CdMn4O5 [I-4] by r²SCAN+U -> maximum local moment m_max 4.02 Bohr magnetons, net magnetization 0.00 T, energy change from FM to the most stable non-FM ordering -120 meV per magnetic atom
NaMn2O4 [P4122] by r²SCAN -> maximum local moment m_max 3.21 Bohr magnetons, net magnetization 0.00 T, energy change from FM to the most stable non-FM ordering -52.7 meV per magnetic atom
rhombohedral bismuth triselenide by HSE06+D3 -> calculated minimum vertical gap between the valence and conduction bands 0.75 eV, calculated density 7.81 g/cm³, formation energy with respect to competing phases -61 meV/atom; vs experiment: band gap = 0.2 eV (trigonal layered, optical measurement), density = 7.27 g/cm³ (solid at its melting point)
V4NiB4H [Imm2] by r²SCAN -> average volume per atom 8.5 Å^3/atom
K2NaScBi2 [Ibam] by r²SCAN+rVV10 -> net spin moment 0.00 μB/atom
Rb2AgNbS4 [I-4] by r²SCAN+rVV10 -> average volume per atom 29.1 Å^3/atom; vs experiment: Rb2AgNbS4 (Fddd): volume = 29.60 Å³/atom (diffraction)
TlBiF4 [Pmc2_1] by optB86b-vdW -> net spin moment 0.00 μB/atom
K2FeF5 [P4/mmm] by HSE06 -> band gap narrowing due to parallel spin alignment (HSE06) 0.25 eV, E_g (HSE06, FM) 4.43 eV
ScNi [Pnma] by PBE -> average volume per atom 16.6 Å^3/atom; vs experiment: ScNi (Pm-3m): volume = 15.94 Å³/atom (diffraction)
LiEuH3 [Pm-3m] by r²SCAN+rVV10 -> calculated density 5.30 g/cm³, formation energy with respect to competing phases -11 meV/atom, cohesive energy 2.84 eV per atom, DOS at the Fermi level 0.05 per eV per atom
LuAsS [I4/mmm] by r²SCAN -> net spin moment 0.00 μB/atom
Rb4OBr2 [I4/mmm] by r²SCAN -> net spin moment 0.00 μB/atom
KSrRuO4 [P4/nmm] by r²SCAN -> calculated density 4.93 g/cm³, formation energy with respect to competing phases -27 meV/atom, cohesive energy 4.84 eV per atom
antiperovskite Mn3RhN [Pm-3m] by r²SCAN -> net spin moment 0.00 μB/atom
K2CuMnBr6 [P4/mbm] by r²SCAN+U+rVV10 -> calculated density 4.12 g/cm³, DOS at the Fermi level 0.191 per eV per atom
Ra2BiPaO6 [C2/m] by r²SCAN -> average volume per atom 18.0 Å^3/atom
NbHS2 [P63/mmc] by PBE -> enthalpy of formation -0.86 eV per atom
Cs2SnBi2 [P4_2/mcm] by HSE06 -> enthalpy of formation -0.34 eV per atom
La2NiCoO6 [R-3] by r²SCAN+U -> ferromagnetic stabilization energy at fixed geometry 57.1 meV per magnetic atom, Δ(E_AFM − E_FM) per +1% volumetric strain -0.16 meV per magnetic atom, volume change on going from antiparallel to parallel spin order -0.03 %, ratio of magnetic moment magnitudes, parallel to antiparallel spin order 1.06
K4Ba2MnSi2 [Amm2] by r²SCAN -> net spin moment 0.01 μB/atom
SrZn2P2 [I4/mmm] by r²SCAN -> average volume per atom 20.0 Å^3/atom
K11Nd2As3 [P-3m1] by r²SCAN (remark: 4f moments left out) -> net spin moment 0.00 μB/atom
Ag2SnSe3 [Cmc21] by r²SCAN+rVV10 -> calculated density 5.78 g/cm³, formation energy with respect to competing phases 33 meV/atom, cohesive energy 3.24 eV per atom; vs experiment: Ag2SnSe3 (cubic): density = 7.02 g/cm³ (synthesized at 6.5 GPa and 1000 C)
Mg2Ti2C [R-3m], non-spin-polarized by r²SCAN -> enthalpy of formation -0.45 eV per atom